Computed values

Task: estimate the vdW-DF result for the zirconium rhenium sulfide ZrReS$_4$ [No. 187] (ε$_{biax}$ = -1% in the (0001) plane).
Answer: electronic DOS in a window of about ±0.2 eV centered on the Fermi energy 0.561 states/eV per atom

Q: What does EAM (force field) give for intermetallic Ti$_3$Cu$_2$Al$_2$ [No. 107] (ε$_{biax}$ = -1.5% in the (001) plane)?
A: The atomic volume is 16 Å³/atom.

Task: estimate the PET-OMat-S+D3(BJ) (machine-learned potential) result for ordered InP$_{0.375}$As$_{0.625}$ [No. 6] (ε$_{biax}$ = -1% in the (001) plane).
Answer: atomic volume 27 Å³/atom

Task: estimate the GGA-PBE result for Ag [Im-3m].
Answer: mean Fermi velocity ⟨v$_F$⟩ 13.63 10⁵ m/s, elastic stiffness constant C$_{11}$ 83.42 GPa, elastic stiffness constant C$_{12}$ 92.15 GPa and elastic stiffness constant C$_{44}$ 53.32 GPa

Task: estimate the HSE06+D3(BJ) result for an ultrathin sheet of GeSSe (biaxial strain ε$_∥$ = +2%) (remark: doubtful).
Answer: electron affinity 5.8 eV

Task: estimate the rev-vdW-DF2 result for Ge$_2$Ga$_2$Te$_5$ [No. 164] (+3% (0001) biaxial strain, out-of-plane dimension fixed).
Answer: electronic DOS in a window of about ±0.2 eV centered on the Fermi energy 0.389 states/eV per atom and mean biaxial stress (tension positive) 2.624 GPa

Task: estimate the AM05 result for the lithium lead germanide LiPbGe [No. 194].
Answer: calculated energy band gap 0.0 eV

Task: estimate the RPBE result for Ag$_2$PbGeSe$_4$ [No. 82].
Answer: calculated minimum vertical band gap 1.021 eV

Task: estimate the PET-OMat-S (machine-learned potential) result for ordered Ga$_{0.5}$Al$_{0.5}$N [No. 156] (ε$_{biax}$ = +2% in the (0001) plane).
Answer: atomic volume 12 Å³/atom

Task: estimate the optB86b-vdW result for intermetallic LiIn [No. 227].
Answer: electronic DOS in a window of about ±0.2 eV centered on the Fermi energy 0.235 states/eV per atom and mean Fermi velocity ⟨v$_F$⟩ 6.022 10⁵ m/s

Task: estimate the GGA-PBEsol result for AuSb4 [C2/c].
Answer: average distance from the Sb site to its 4 nearest neighbors 2.926 Å

Task: estimate the GGA-PBE result for TlNiO$_3$ (thallium nickelate) [No. 161].
Answer: atomic volume 11 Å³/atom
In experiments on TlNiO3 (P21/c), the volume is 10.66 Å³/atom (diffraction).

Task: estimate the r²SCAN result for Ni (nickel).
Answer: electronic DOS g(E$_F$) 1.344 states/eV per atom, mean Fermi velocity ⟨v$_F$⟩ 3.515 10⁵ m/s, spin polarisation of the electronic states near the Fermi level -78.41 % and maximum spin magnetic moment on a single atom 0.755 Bohr magnetons
When Ni (Fm-3m) is measured, the ordered moment is 0.6 μB (for Ni, reduced to saturation at 0 K).

Task: estimate the GGA-PBE result for Mn2NiCuSb2 [R3m] (+0.8% uniaxial strain along [0001]).
Answer: net spin moment 1.5 Bohr magnetons per atom

Task: estimate the LDA result for intermetallic Fe$_2$Co$_3$Pt$_3$ [No. 69].
Answer: electronic DOS in a window of about ±0.2 eV centered on the Fermi energy 0.928 states/eV per atom, spin polarisation of the electronic states near the Fermi level -43.31 % and maximum spin magnetic moment on a single atom 2.736 Bohr magnetons

Task: estimate the LAK result for the tin arsenide Sn$_3$As$_4$ [No. 176].
Answer: electronic DOS in a window of about ±0.4 eV centered on the Fermi energy 0.249 states/eV per atom

Task: estimate the LDA result for Cu$_3$S$_2$Se [No. 187] (+1.2% strain applied along the [0001] axis).
Answer: atomic volume 17 Å³/atom

Task: estimate the PET-OMat-S (machine-learned potential) result for In$_2$Ga$_2$NAs$_3$ [No. 160].
Answer: elastic stiffness constant C$_{44}$ 28.35 GPa, Poisson's ratio (Hill) 0.279, hardness (Vickers, empirical estimate) 4.903 GPa, longitudinal sound velocity v$_l$ (polycrystalline) 4.404 km/s, transverse sound velocity v$_t$ of the polycrystalline aggregate 2.439 km/s and Debye temperature from elastic constants 284.0 K

Q: What does PBEsol+U give for Cd$_3$BeS$_2$Se$_2$ [No. 156]?
A: The m$_e$* is 0.13 m0.

Task: estimate the PET-MAD-S 1.6 (machine-learned potential) result for the indium gallium aluminum nitride In$_2$GaAl$_2$N$_5$ [No. 8] (remark: without LO-TO splitting).
Answer: highest Γ-point phonon frequency 747 cm⁻¹

Task: estimate the GGA-PBE result for GaBAsSb [No. 160].
Answer: calculated minimum vertical band gap 0.717 eV

Task: estimate the GGA-PBE result for Hf3ZrO8 [P-42m] (+1% uniaxial strain along [001]).
Answer: a-axis lattice constant 5.083 Å, unit-cell parameter c 5.294 Å, density 9.163 g/cm^3, mean nearest-neighbour (NN) spacing 2.059 Å, shortest O–neighbor distance in the first coordination shell 2.053 Å and d$_{max}$ from O to its first coordination shell 2.080 Å

Task: estimate the GFN1-xTB (tight binding) result for ordered In$_{0.5}$Al$_{0.5}$P [No. 115].
Answer: atomic volume 24 Å³/atom

Q: What does GGA-PBE give for the magnesium copper oxide Mg$_2$CuO$_3$ [No. 71] (+1.6% strain applied along the [010] axis)?
A: The atomic volume is 10 Å³/atom.

Task: estimate the SevenNet-l3i5 (machine-learned potential) result for ScY2AlO6 [R3].
Answer: atomic volume 12 Å³/atom

Task: estimate the r²SCAN result for the ruthenium cobalt palladium silicide RuCo$_2$PdSi$_8$ [No. 47] (at a pressure of 16 GPa).
Answer: electronic DOS in a window of about ±0.4 eV centered on the Fermi energy 0.246 states/eV per atom

Task: estimate the r²SCAN result for ordered Mg$_{0.4}$Cd$_{0.6}$Te [No. 160].
Answer: a-axis lattice constant 4.614 Å, unit-cell parameter c 56.35 Å, density 4.909 g/cm^3, mean nearest-neighbour (NN) spacing 2.814 Å, shortest Cd–neighbor distance in the first coordination shell 2.834 Å and d$_{max}$ from Cd to its first coordination shell 2.844 Å

Q: What does rev-vdW-DF2 give for SbB2N3 [P3m1]?
A: The atomic volume is 11 Å³/atom.

Task: estimate the GGA-PBEsol result for LaPt5 [P6/mmm] (remark: doubtful).
Answer: electronic DOS in a window of about ±0.2 eV centered on the Fermi energy 0.635 states/eV per atom

Task: estimate the RPBE result for an ultrathin sheet of WVSe$_2$Te$_2$ (remark: doubtful).
Answer: vacuum work function 4.4 eV

Task: estimate the PET-OMat-S (machine-learned potential) result for ordered Ga$_{0.5}$In$_{0.5}$Sb [No. 156] (ε$_{biax}$ = +2% in the (0001) plane).
Answer: strain energy 7.221 meV atom⁻¹ and mean biaxial stress (tension positive) 1.633 GPa

Task: estimate the r²SCAN result for ordered In$_{0.75}$Al$_{0.25}$Sb [No. 8] (ε$_{biax}$ = +2% in the (010) plane) (remark: doubtful: the gap is so narrow that the bands may be crossed or inverted).
Answer: calculated minimum vertical band gap 0.122 eV